First-principles data

We ran the learned potential PET-OMATPES, at its own relaxed structure and not DFT's on CaMnIrO6 [Fdd2, no. 43] and found that its volume V after geometry optimisation with a machine-learned force field is 12.34 Å³ per atom, its ML-potential energy of formation for structures optimised with the same potential is -1.724 eV/atom and its ΔE_MLIP vs. competing phases (all phases MLIP-relaxed) is 40 meV/atom.
When Co3Ga2Ge2 [R-3m, no. 166] is calculated with the learned potential PET-OMATPES, at its own relaxed structure and not DFT's, the volume V after geometry optimisation with a machine-learned force field is 12.76 Å³ per atom, the ML-potential energy of formation for structures optimised with the same potential is -0.132 eV/atom and the ΔE_MLIP vs. competing phases (all phases MLIP-relaxed) is 29 meV/atom.
When Lu12Ni7 [Im-3, no. 204] is calculated with the learned potential PET-OMATPES, at its own relaxed structure and not DFT's, the volume V after geometry optimisation with a machine-learned force field is 20.99 Å³ per atom, the ML-potential energy of formation for structures optimised with the same potential is -0.323 eV/atom and the ΔE_MLIP vs. competing phases (all phases MLIP-relaxed) is 67 meV/atom.
We ran the learned potential PET-OMATPES, at its own relaxed structure and not DFT's on V6O13 [C2/m, no. 12] and found that its volume V after geometry optimisation with a machine-learned force field is 11.39 Å³ per atom, its ML-potential energy of formation for structures optimised with the same potential is -2.460 eV/atom and its ΔE_MLIP vs. competing phases (all phases MLIP-relaxed) is 71 meV/atom. In experiments on V6O13 (C2/m), the volume is 11.49 Å³/atom (diffraction) and the formation enthalpy is -2.424 eV/atom (298 K).
We ran the learned potential PET-OMATPES, at its own relaxed structure and not DFT's on V3ReN2 [I4/mmm] and found that its volume V after geometry optimisation with a machine-learned force field is 10.74 Å³ per atom, its ML-potential energy of formation for structures optimised with the same potential is -0.765 eV/atom and its ΔE_MLIP vs. competing phases (all phases MLIP-relaxed) is 267 meV/atom.
We ran the learned potential PET-MAD, at its own relaxed structure and not DFT's on Tl6SiAsO8 [P3, no. 143] and found that its volume V after geometry optimisation with a machine-learned force field is 19.79 Å³ per atom, its ML-potential energy of formation for structures optimised with the same potential is -1.372 eV/atom and its ΔE_MLIP vs. competing phases (all phases MLIP-relaxed) is 59 meV/atom.
When NiTi2N3 [P-3m1, no. 164] is calculated with the learned potential PET-OMATPES, at its own relaxed structure and not DFT's, the volume V after geometry optimisation with a machine-learned force field is 9.37 Å³ per atom, the ML-potential energy of formation for structures optimised with the same potential is -1.191 eV/atom and the ΔE_MLIP vs. competing phases (all phases MLIP-relaxed) is 94 meV/atom.
When La2Mg2Co15 [R-3m] is calculated with the learned potential PET-OMATPES, at its own relaxed structure and not DFT's, the volume V after geometry optimisation with a machine-learned force field is 13.84 Å³ per atom, the ML-potential energy of formation for structures optimised with the same potential is 0.032 eV/atom and the ΔE_MLIP vs. competing phases (all phases MLIP-relaxed) is 87 meV/atom.